Computed values

Calculations on rhombohedral Ga2InLuO6 (R3) (+1.6% biaxial strain in the (0001) plane) with PBEsol yield a V/N of 11 Å³/atom.
With PBEsol, we obtain for kyanite (Al2O5Si) (P-1) (-3% uniaxial strain along [001]) a V/N of 9 Å³/atom. Measurements on unstrained Al2O5Si (P-1) find a volume of 9.17 Å³/atom (298 K, diffraction).
Calculations on AlCNb2 MAX phase (-0.75% biaxial strain in the (0001) plane) with PET-OMat-S (machine-learned potential) yield an E(ε) − E(0) of 1.203 meV/atom and a half-trace of the in-plane stress tensor (compression negative) of -1.754 GPa.
With PET-OMAD-S (machine-learned potential), we obtain for orthorhombic Ag3LiO2 (Ibam) a V/N of 14 Å³/atom. In the lab, it shows a volume of 14.10 Å³/atom (diffraction).